Calculations on tetragonal Co₂RhTa (P4/mmm, #123) ((100)-plane biaxial strain: +1.5%, cell clamped out of plane) with DFT-PBEsol yield a density of states within about 0.2 eV of the Fermi level of 0.898 states/eV per atom, a mean Fermi velocity of 2.921 10⁵ m/s, an energy relative to the unstrained cell of 10.15 meV/atom and a mean in-plane stress, positive in tension of 8.578 GPa.
Calculations on orthorhombic ZrW₂N₃ (Immm, #71) with DFT-PBE (remark: doubtful: it includes the strain energy of another functional's geometry) yield a formation energy of -0.6 eV per atom.
Calculations on orthorhombic ordered In₀.₅Ga₀.₅P (Pmn2₁, #31) (-1.5% biaxial strain parallel to (001)) with DFT-PBE yield an energy relative to the unstrained cell of 3.590 meV/atom and a mean in-plane stress, positive in tension of -1.658 GPa.
Calculations on Ga4AlP5 (I-4) (on the lattice of Ga4AlAs5) with DFT-PBEsol yield a mean distance to the nearest neighbour of 2.453 Å and a mean distance from the P site to its 4 nearest neighbours of 2.454 Å.
With PET-OMAD-S (machine-learned potential), we obtain for TaSbO5 (I4mm) (at 2.5 GPa) a volume of 18 Å³ per atom.
Calculations on rhombohedral ordered AlP₀.₅Sb₀.₅ (R3m, #160) with HSE06@PBE yield a calculated smallest direct gap of 0.998 eV.
With vdW-DF-cx, we obtain for tetragonal MgSrF₄ (P4/nmm, #129) a volume of 13 Å³ per atom. When MgSrF4 (P21) is measured, the volume is 13.31 Å³/atom (298 K, diffraction).
With DFT-PBE, we obtain for monoclinic NiCo₂FeB₄ (Pm, #6) (-4.5% biaxial strain parallel to (100)) (remark: doubtful) an energy relative to the unstrained cell of 50.69 meV/atom.
With DFT-PBEsol, we obtain for tetragonal ordered Sn₀.₅Ge₀.₅S₂ (P-42₁m, #113) a lowest optical phonon at the zone centre (negative if imaginary) of -129.6 cm⁻¹.
With DFT (LDA), we obtain for monoclinic ordered Sn₀.₅Si₁.₅GeC (Pm, #6) a formation energy of 0.3 eV per atom.
With PET-OMAD-S (machine-learned potential), we obtain for 3C-SiC (F-43m, #216) (+1.5% biaxial strain parallel to (110)) a volume of 11 Å³ per atom. In experiments on unstrained SiC (F-43m), the volume is 10.35 Å³/atom (diffraction).
With PBEsol+D3(BJ), we obtain for Zn2C (Pnnm) (remark: doubtful: it includes the strain energy of another functional's geometry) a formation energy of 0.7 eV per atom.
With DFT (LDA), we obtain for rhombohedral ordered Zr₀.₂Ti₀.₈N (R-3m, #166) (+1.6% biaxial strain parallel to (0001)) a density of states within about 0.2 eV of the Fermi level of 0.394 states/eV per atom, an energy relative to the unstrained cell of 7.963 meV/atom and a mean in-plane stress, positive in tension of 8.379 GPa.
Calculations on trigonal ordered Ga₀.₅Al₀.₅N (P3m1, #156) with PBE0@PBE yield a calculated band gap of 4.9 eV.
Calculations on orthorhombic ordered Al₂Te₀.₅Se₀.₅P (Fmm2, #42) (6 GPa) with revTPSS yield a density of states within about 0.2 eV of the Fermi level of 0.335 states/eV per atom.
With EAM (force field), we obtain for trigonal Pt₃NiCo₂ (P-3m1, #164) (remark: without LO-TO splitting) a highest zone-center phonon frequency of 230 cm⁻¹.